First-principles data

1. PtIr2CuAl4 [P4mm]: r2SCAN+D3(BJ) calculated band gap 0.00 eV
2. Ti3Ir2NiAl3 [P-62m]: DFT-LDA V/N 14.2 Å3/atom
3. In3GaP4 [P-4m2], with the lattice vectors of In3GaAs4: HSE calculated band gap 0.89 eV; vs experimental value: In0.75Ga0.25P (P63mc): band gap 1.6 eV (nanostructure, 10 K, photoluminescence assigned to band-to-band emission)
4. CsK4H5 [C2/m]: GGA-PBEsol lowest q = 0 optical phonon frequency ν_opt (minus sign if imaginary) 46.06 1/cm, mean high-frequency relative permittivity 2.976, directionally averaged long-wavelength refractive index 1.725
5. Ca2AgPt3 [R-3m]: GGA-PBEsol K0 128 GPa
6. Sc2MoB6 [P6/mmm]: r2SCAN+rVV10 formation energy -0.85 eV atom⁻¹
7. MgZrIrGa [F-43m]: r²SCAN formation energy -0.66 eV atom⁻¹
8. Ti2Sn [P63/mmc], +1.5% biaxial strain parallel to (0001): HSE (remark: without LO-TO splitting) highest optical phonon frequency at Γ 299 1/cm
9. RbK2TlBr4 [P2/m], on the lattice of RbK2TlCl4: GGA-PBEsol (remark: without LO-TO splitting) highest optical phonon frequency at Γ 163 1/cm
10. BaCaAu2AsP [C2/m]: HSE formation energy -0.98 eV atom⁻¹
11. Hf3TiCN3 [Amm2]: r²SCAN formation energy -1.73 eV atom⁻¹
12. NiPtF6 [R-3], -1.5% biaxial strain parallel to (10-10): SevenNet-0 (machine-learned potential) V/N 12.7 Å3/atom; vs experimental value: unstrained NiPtF6 (R-3): volume 12.00 Å³/atom (diffraction)
13. tetragonal strontium titanium trioxide [I4/mcm], +2.4% shear deformation between [110] and [001]: r²SCAN lowest q = 0 optical phonon frequency ν_opt (minus sign if imaginary) -101.2 1/cm
14. HfPbGe2O8 [Cmmm]: GGA-PBEsol (remark: doubtful) static dielectric constant κ 19.2
15. Sn4SiGe3 [Cm]: r2SCAN+rVV10 V/N 28.0 Å3/atom
16. ScTiSi [P4/nmm]: SCAN density of electronic states g(E) within roughly 0.2 eV on either side of the Fermi level 0.754 states/eV per atom
17. Mg6HgSe3Te4 [R3m]: r²SCAN hole effective mass (harmonic mean over directions) 0.301 m_e
18. InGaTe3 [Cmc21]: DFT-LDA lowest q = 0 optical phonon frequency ν_opt (minus sign if imaginary) 23.80 1/cm
19. Mo3AsP2 [P-6m2]: HSE calculated band gap 0.00 eV
20. VFeF6 [R-3], +1% biaxial strain in the (0001) plane: HSE12 V/N 13.6 Å3/atom
21. GeSi7 [Pmm2], +3% uniaxial strain along [001]: r²SCAN distance from silicon to the furthest atom in its first coordination sphere 2.411 angstrom, mean transverse strain ε_trans -0.751 %
22. BeCd4S4Se [R3m]: MACE-MPA-0 (machine-learned potential) (remark: without LO-TO splitting) highest optical phonon frequency at Γ 561 1/cm
23. TaNb2V2 [Cm]: HSE calculated band gap 0.00 eV
24. SnPb2SiO8 [Cmmm]: r²SCAN lowest q = 0 optical phonon frequency ν_opt (minus sign if imaginary) 62.09 1/cm, lattice thermal conductivity (κxx + κyy + κzz)/3 at 300 K 12.62 W/m-K, average lattice thermal conductivity of the isotopically pure crystal at 300 K 12.69 W/m-K
25. YHfSb [P4/nmm]: GGA-PBEsol density of electronic states g(E) within roughly 0.2 eV on either side of the Fermi level 0.812 states/eV per atom, Voigt–Reuss–Hill shear modulus 44.54 GPa, Hill Young's modulus EH 115.3 GPa, elastic modulus C11 125.3 GPa, elastic modulus C12 85.44 GPa, elastic modulus C13 61.86 GPa
26. BaGa4 [I4/mmm]: HSE V/N 22.6 Å3/atom; vs experimental value: volume 22.48 Å³/atom (diffraction)
27. Lu2Zr2Ag [I4/mmm]: GGA-PBEsol (remark: without LO-TO splitting) highest optical phonon frequency at Γ 169 1/cm
28. CsRbSbF5 [Amm2], (100) plane strained biaxially by +1.6%, remaining dimensions unchanged: r²SCAN lowest q = 0 optical phonon frequency ν_opt (minus sign if imaginary) 27.98 1/cm, mean high-frequency relative permittivity 2.317, directionally averaged long-wavelength refractive index 1.522
29. KNa2RbAg2Bi2 [Pm]: GGA-PBEsol (remark: doubtful: the cell and its end members may not have kept one structure) ΔE_mix vs. Pm K3RbAg2Bi2 and Pm Na3RbAg2Bi2 14.80 meV per atom
30. monostrontium ruthenate [I4/mcm]: r²SCAN density of electronic states g(E) within roughly 0.2 eV on either side of the Fermi level 0.253 states/eV per atom, electron spin polarization in an energy window around EF -91.29 %, largest atomic spin magnetic moment 1.247 μB; vs experimental value: SrRuO3 (Pnma): ordered moment 1.4 μB (for Ru, at a low temperature, by neutron diffraction, on a powder)
31. HfCuAg [I4mm], with the lattice vectors of HfAuAg: r²SCAN basal-plane ρλ 19.17 10⁻¹⁶ Ω m², ρλ figure of merit for c-axis transport 41.85 10⁻¹⁶ Ω m²
32. CrAl4 [Im-3m]: HISS calculated band gap 0.22 eV